DFT results

ordered PtAl0.25Ga0.75Ge (P-43m, No. 215), [001] axis strained by +2%, remaining dimensions unchanged
functional: PBEsol
remark: without LO-TO splitting
maximum zone-center phonon frequency (no LO-TO splitting): 267 1/cm

W4GaGeC2 (P-6m2, No. 187)
functional: PBEsol
remark: without LO-TO splitting
maximum zone-center phonon frequency (no LO-TO splitting): 642 1/cm

niobium tungsten silicide Nb2WSi6 (C222, No. 21)
functional: HSE06
remark: without LO-TO splitting
maximum zone-center phonon frequency (no LO-TO splitting): 435 1/cm

ordered Sc0.5Ga0.5N (P3m1, No. 156), [1-100] axis strained by -4.5%, remaining dimensions unchanged
functional: PET-MAD-S 1.6 (machine-learned potential)
remark: without LO-TO splitting
maximum zone-center phonon frequency (no LO-TO splitting): 683 1/cm

LiCaBN2 (I-4m2, No. 119)
functional: N12
remark: without LO-TO splitting
maximum zone-center phonon frequency (no LO-TO splitting): 1731 1/cm

M'-type YTaO4, under biaxial strain of -1% in the (010) plane
functional: PBEsol
remark: without LO-TO splitting
maximum zone-center phonon frequency (no LO-TO splitting): 810 1/cm
observed: unstrained YTaO4 (M' (modified monoclinic), P2/c): highest zone-centre phonon = 818 cm⁻¹ (powder, Raman-active modes only, Raman spectroscopy)

AuInSTe (I2_12_12_1, No. 24), with the lattice vectors of AgInSTe
functional: MACE-MPA-0+D3(BJ) (machine-learned potential)
remark: without LO-TO splitting
maximum zone-center phonon frequency (no LO-TO splitting): 273 1/cm

AuSbSe2 (R-3m)
functional: PBEsol
remark: without LO-TO splitting
maximum zone-center phonon frequency (no LO-TO splitting): 159 1/cm

intermetallic Cu2Au2Ag (C2/c, No. 15)
functional: r2SCAN
remark: without LO-TO splitting
maximum zone-center phonon frequency (no LO-TO splitting): 203 1/cm

cadmium yttrium oxide CdY2O4 (Cmcm, No. 63)
functional: r2SCAN+D3(BJ)
remark: without LO-TO splitting
maximum zone-center phonon frequency (no LO-TO splitting): 576 1/cm

intermetallic BaMgIn3 (I4mm, No. 107)
functional: PBEsol
remark: without LO-TO splitting
maximum zone-center phonon frequency (no LO-TO splitting): 257 1/cm

zirconium nitride Zr4N3 (I4/mmm, No. 139)
functional: PET-MAD-S 1.6 (machine-learned potential)
remark: without LO-TO splitting
maximum zone-center phonon frequency (no LO-TO splitting): 539 1/cm

WGe5C6 (C222, No. 21), pressure: 3 GPa
functional: PET-OMAD-S (machine-learned potential)
remark: without LO-TO splitting
maximum zone-center phonon frequency (no LO-TO splitting): 790 1/cm

MgZn3Se4 (P-43m)
functional: PBEsol
remark: without LO-TO splitting
maximum zone-center phonon frequency (no LO-TO splitting): 298 1/cm

CaPd2PSi (I4mm, No. 107)
functional: MACE-MPA-0 (machine-learned potential)
remark: without LO-TO splitting
maximum zone-center phonon frequency (no LO-TO splitting): 380 1/cm

BeCd4Se3Te2 (Imm2, No. 44)
functional: r2SCAN
remark: without LO-TO splitting
maximum zone-center phonon frequency (no LO-TO splitting): 436 1/cm

TaNb3Mo4 (Pmmm)
functional: HISS
remark: without LO-TO splitting
maximum zone-center phonon frequency (no LO-TO splitting): 264 1/cm

intermetallic Ti8Mo2NiPt (I4/mmm, No. 139), under biaxial strain of -1.5% in the (100) plane
functional: PET-OMAD-S (machine-learned potential)
remark: without LO-TO splitting
maximum zone-center phonon frequency (no LO-TO splitting): 292 1/cm

NaBO2 (Cmc21), +3% uniaxial strain along [010]
functional: HSE06
remark: without LO-TO splitting
maximum zone-center phonon frequency (no LO-TO splitting): 1476 1/cm

Y2CN2O2 (P6_3/mmc, No. 194), [0001] axis strained by +2.25%, remaining dimensions unchanged
functional: r2SCAN
remark: without LO-TO splitting
maximum zone-center phonon frequency (no LO-TO splitting): 2204 1/cm

cesium rubidium thallium chloride Cs2RbTlCl4 (I4/mmm, No. 139), +1% strain applied along the [001] axis
functional: r2SCAN
remark: without LO-TO splitting
maximum zone-center phonon frequency (no LO-TO splitting): 136 1/cm

intermetallic YZrZnCd (I4/mmm, No. 139)
functional: r2SCAN
remark: without LO-TO splitting
maximum zone-center phonon frequency (no LO-TO splitting): 190 1/cm

indium vanadium oxide InVO4 (F-43m, No. 216)
functional: HSE06
remark: without LO-TO splitting
maximum zone-center phonon frequency (no LO-TO splitting): 1030 1/cm
observed: InVO4 (Cmcm): highest zone-centre phonon = 918 cm⁻¹ (Raman)

Mg3Zn3GeS8 (C2/m)
functional: SevenNet-0 (machine-learned potential)
remark: without LO-TO splitting
maximum zone-center phonon frequency (no LO-TO splitting): 302 1/cm